{"formula": "ZnMg₃S₄", "sg": "No. 12", "xc": "PBEsol", "ε_s": 22.1}
{"formula": "PbLiN", "sg": "No. 131", "xc": "PBE", "calculated band gap [eV]": 0.00}
{"formula": "Mo₃WS₆Se₂", "sg": "No. 187", "xc": "GFN1-xTB (tight binding)", "remark": "doubtful: it relaxed to a cell whose proportions differ from the given one's by over 8%", "lowest q = 0 optical phonon frequency ν_opt (minus sign if imaginary) [1/cm]": 14.54}
{"formula": "elemental iron", "sg": "No. 225", "xc": "PBEsol", "remark": "doubtful", "V/N [Å³/atom]": 9.8, "observed": "Fe (Im-3m): volume = 11.70 Å³/atom (8 K, diffraction)"}
{"formula": "cubic BZO", "sg": "No. 221", "xc": "vdW-DF-cx", "remark": "doubtful", "harmonic mean of the directional hole effective masses [m_0]": 1.186}
{"formula": "SnTiBa₂O₆", "sg": "No. 99", "xc": "LDA", "formation energy [eV atom⁻¹]": -3.07}
{"formula": "inverse Heusler NiFe₂Si", "xc": "PET-OMat-S (machine-learned potential)", "formation energy [eV atom⁻¹]": -0.31}
{"formula": "AlMo₄Mg", "sg": "No. 12", "case": "+2.4% biaxial strain in the (001) plane, other dimensions held", "xc": "PBE", "N(E) within ~0.2 eV of E_F [states/eV per atom]": 0.758}
{"formula": "iridium monosilicide", "sg": "No. 198", "xc": "SevenNet-l3i5 (machine-learned potential)", "lowest q = 0 optical phonon frequency ν_opt (minus sign if imaginary) [1/cm]": 51.27}
{"formula": "InAl3N4", "sg": "Pm", "xc": "GW (G0W0@PBE)", "calculated band gap [eV]": 3.21}
{"formula": "beryllium telluride", "sg": "No. 216", "xc": "r²SCAN+D4", "isotropic shear modulus μ (Hill approximation) [GPa]": 43.13, "Young's modulus E in the Hill approximation [GPa]": 104.8, "elastic stiffness coefficient c11 [GPa]": 103.3, "elastic stiffness coefficient c12 [GPa]": 40.21, "elastic stiffness coefficient c44 [GPa]": 53.16, "observed": "BeTe (F-43m): C11 = 89 GPa (film, Raman frequencies of folded acoustic phonons)"}
{"formula": "WC-type MoN", "sg": "P-6m2", "case": "-3% biaxial strain in the (10-10) plane", "xc": "SevenNet-0 (machine-learned potential)", "E_strain [meV atom⁻¹]": 27.56, "half-trace of the in-plane stress tensor (compression negative) [GPa]": -14.08}
{"formula": "beta-magnesium dichloride", "sg": "No. 164", "case": "+1% biaxial strain in the (0001) plane", "xc": "PBEsol+D3(BJ)", "V/N [Å³/atom]": 21.0, "observed": "unstrained MgCl2 (P-3m1): volume = 22.68 Å³/atom (diffraction)"}
{"formula": "InTi₂N MAX phase", "xc": "PET-OMAD-S (machine-learned potential)", "V/N [Å³/atom]": 14.0}
{"formula": "Ge₂STe", "sg": "No. 160", "case": "+0.5% biaxial strain in the (10-10) plane", "xc": "PBE", "calculated band gap [eV]": 0.45}
{"formula": "Pd₃Fe₂Mn", "sg": "No. 123", "xc": "PBEsol", "N(E) within ~0.2 eV of E_F [states/eV per atom]": 0.732, "spin polarization P close to the Fermi level [%]": -59.66, "largest local spin magnetic moment μ_spin [Bohr magnetons]": 3.797}